{"formula": "Pt₄Sc₅Si", "sg": "P4/mmm, tetragonal", "xc": "vdW-DF", "remark": "doubtful: it includes the strain energy of another functional's geometry", "formation energy from the elements [eV atom⁻¹]": -1.13}
{"formula": "Ca₄N₂HBr", "sg": "R-3m, rhombohedral", "xc": "LAK", "remark": "doubtful: it includes the strain energy of another functional's geometry", "formation energy from the elements [eV atom⁻¹]": -1.27}
{"formula": "L12 Fe₃Ge", "case": "uniaxially strained by -1% along [001]", "xc": "PBEsol", "magnetization M [μB per atom]": 1.56, "experiment": "unstrained Fe3Ge (cubic L1_2 (ε1), Pm-3m): saturation moment per atom 1.65 μB (0 K)"}
{"formula": "MnTl₂FCl₃", "sg": "Immm, orthorhombic", "xc": "PBEsol", "remark": "not the ground state", "electron band mass [mₑ]": 0.40}
{"formula": "Tl₂Se", "sg": "P-3m1, trigonal", "xc": "optPBE-vdW", "average volume per atom [Å3/atom]": 35.0}
{"formula": "Mg₂SrSb₂O₈", "sg": "R-3, rhombohedral", "case": "under biaxial strain of +1.5% in the (0001) plane", "xc": "r2SCAN", "hole effective mass (harmonic mean over directions) [mₑ]": 2.834, "E_strain [meV per atom]": 3.253, "mean in-plane normal stress in the tension-positive convention [GPa]": 2.750}
{"formula": "AuK₅As₂", "sg": "R-3m, rhombohedral", "xc": "PBEsol", "C33 [GPa]": 50.72, "C44 [GPa]": 4.01, "Poisson's ratio (Hill)": 0.321, "aggregate compressional wave velocity V_P [km s⁻¹]": 2.929, "v_t (polycrystal) [km s⁻¹]": 1.504, "θ_D from the mean sound velocity [K]": 159.2}
{"formula": "AlPt₇", "sg": "Fm-3m, cubic", "xc": "HISS", "calculated bandgap energy [eV]": 0.00}
{"formula": "MgSrS₂", "sg": "Pmmn, orthorhombic", "xc": "r2SCAN", "v_t (polycrystal) [km s⁻¹]": 3.120, "θ_D from the mean sound velocity [K]": 361.9}
{"formula": "Sn₃Au₂In₂", "sg": "I4/mmm, tetragonal", "xc": "r2SCAN", "remark": "doubtful: it includes the strain energy of another functional's geometry", "formation energy from the elements [eV atom⁻¹]": 0.05}
{"formula": "SnCdCu₂SeTe₃", "sg": "Cm, monoclinic", "xc": "r2SCAN", "lattice constant a [angstrom]": 8.700, "b [angstrom]": 8.714, "unit-cell parameter c [angstrom]": 7.446, "density [g cm⁻³]": 5.914, "mean nearest-neighbour distance [angstrom]": 2.547, "lattice angle β of the conventional cell [degrees]": 125.3}
{"formula": "wurtzite CdS", "case": "sheared by +4.5% between the [0001] and [11-20] axes", "xc": "HSE06", "calculated direct gap E_g,dir [eV]": 2.130, "E_strain [meV per atom]": 2.650, "τ [GPa]": 0.728, "experiment": "unstrained CdS (P63mc): band gap 2.42 eV"}
{"formula": "KSbI4", "sg": "C2/m", "case": "+0.75% biaxial strain in the (100) plane", "xc": "rev-vdW-DF2", "E_strain [meV per atom]": 0.292, "mean in-plane normal stress in the tension-positive convention [GPa]": 0.151}
{"formula": "Ta2Re4Mo", "sg": "C2/m", "xc": "r²SCAN-L", "average volume per atom [Å3/atom]": 15.8}
{"formula": "ZnGeSe₃", "sg": "R-3, rhombohedral", "xc": "PBEsol", "remark": "doubtful: it relaxed to a cell whose proportions differ from the given one's by over 8%", "formation energy from the elements [eV atom⁻¹]": -0.25}
{"formula": "NbMo₂VS₈", "sg": "P2/m, monoclinic", "xc": "r²SCAN+rVV10", "remark": "doubtful: it includes the strain energy of another functional's geometry", "formation energy from the elements [eV atom⁻¹]": -0.86}
{"formula": "C₅H₈F₄N₂O", "sg": "C2/c, monoclinic", "xc": "PET-OMat-S+D3(BJ) (machine-learned potential)", "lowest zone-center optical phonon frequency (negative if imaginary) [cm⁻¹]": 42.85}
{"formula": "Mg4IrNiIn2", "sg": "P-6m2", "case": "on the lattice of Mg4IrPtIn2", "xc": "vdW-DF3-opt1", "DOS near E_F (about ±0.2 eV) [states/eV per atom]": 0.549}
{"formula": "PtCoLa₂C", "sg": "P4/mmm, tetragonal", "case": "at the lattice parameters of La₂CoAuC", "xc": "HSE06", "remark": "doubtful", "C44 [GPa]": 15.29, "Poisson's ratio (Hill)": 0.289, "aggregate compressional wave velocity V_P [km s⁻¹]": 3.307, "v_t (polycrystal) [km s⁻¹]": 1.800, "θ_D from the mean sound velocity [K]": 217.3}
{"formula": "Hf2TaMoS8", "sg": "P3m1", "xc": "HSE06", "remark": "doubtful: it includes the strain energy of another functional's geometry", "formation energy from the elements [eV atom⁻¹]": -1.23}
{"formula": "Cs₃Cl₂Br", "sg": "P-6m2, hexagonal", "case": "uniaxially strained by -0.8% along [0001]", "xc": "rSCAN", "remark": "doubtful", "hole effective mass (harmonic mean over directions) [mₑ]": 4.468}
{"formula": "ordered Zr₀.₅Hf₀.₅O₂", "sg": "R-3m, rhombohedral", "xc": "LAK", "average volume per atom [Å3/atom]": 11.1}
{"formula": "NbTi₃N₂", "sg": "Imma, orthorhombic", "xc": "SevenNet-l3i5 (machine-learned potential)", "remark": "without LO-TO splitting", "highest Γ-point phonon frequency [cm⁻¹]": 553}
{"formula": "Ni₃Ir₅", "sg": "I-4m2, tetragonal", "case": "under biaxial strain of -2.4% in the (001) plane", "xc": "HISS+SOC", "calculated bandgap energy [eV]": 0.00}